Simulation summary

Formula  Symmetry  System  Method  Remark  Result  experimental value
La2RuBiO6  R3, no. 146  -  PBE  -  shortest bond length from La to its first coordination sphere 2.378 Å; d_max from La to its first coordination shell 2.552 Å  -
tetragonal InAgSe2  -  -  r2SCAN+D3(BJ)  -  volume 28 A^3/atom  volume = 27.00 Å³/atom (diffraction)
Al4PAs2Sb  Pmm2  +1% biaxial strain in the (001) plane  PBEsol  -  lowest optical-branch frequency at the BZ center (negative for an imaginary mode) 66.60 cm^-1  -
Mo3ReS8  Imm2  -  GFN1-xTB (tight binding)  doubtful: it relaxed to a cell whose proportions differ from the given one's by over 8%  lowest optical-branch frequency at the BZ center (negative for an imaginary mode) 18.35 cm^-1  -
C40 TaSi2  -  +3% uniaxial strain along [1-100]  r2SCAN  -  density of states N(E) averaged over approximately EF ± 0.2 eV 0.319 states/eV per atom; E(ε) − E(0) 13.48 meV per atom; σ_uniaxial (tensile > 0) 9.594 GPa  -
Sn2GeSiO8  C2/m, no. 12  -  rigid-ion Morse (force field)  -  bulk modulus 237 GPa  -
Al2IrTa  I-4m2, no. 119  +2.4% uniaxial strain along [110]  LDA  -  density of states at the Fermi energy 0.578 states/eV per atom; mean Fermi speed 3.416 10⁵ m/s  -
cubic HfO2  -  -  SevenNet-0 (machine-learned potential)  -  ΔE relative to Pca21 60.11 meV per atom  -
LaAgCs2Cl6  Fm-3m, no. 225  -  PBE  -  bulk modulus 22 GPa  -
NbTi2ZrSi8  Pm, no. 6  -  PET-OMAD-S (machine-learned potential)  -  ΔHf -0.7 eV atom⁻¹  -
tausonite (TiSrO3)  -  -2% uniaxial strain along [110]  PW91  -  E(ε) − E(0) 4.414 meV per atom; σ_uniaxial (tensile > 0) -5.608 GPa  -
Sn2CGe  R3m, no. 160  -  revPBE  -  ΔHf 0.6 eV atom⁻¹  -
MgZnO2  R-3m  -1.5% uniaxial strain along [11-20]  PBE0  -  calculated electronic band gap 4.8 eV  Mg0.5Zn0.5O (alloy): band gap = 4.5 eV (film, metastable solid solution)
PtCuAl  P3m1  on the lattice of CoCuAl  r2SCAN  -  density of states N(E) averaged over approximately EF ± 0.2 eV 0.422 states/eV per atom  -
PdP2  C2/c  +0.5% biaxial strain in the (001) plane  PBEsol  -  hole effective mass mh* harmonically averaged over directions 0.840 m₀; E(ε) − E(0) 0.528 meV per atom; direction-averaged in-plane stress σip (positive for tension) 1.062 GPa  -
Zr5TiN6  P-3m1  -  SevenNet-l3i5 (machine-learned potential)  -  second-order elastic constant C44 149.1 GPa  -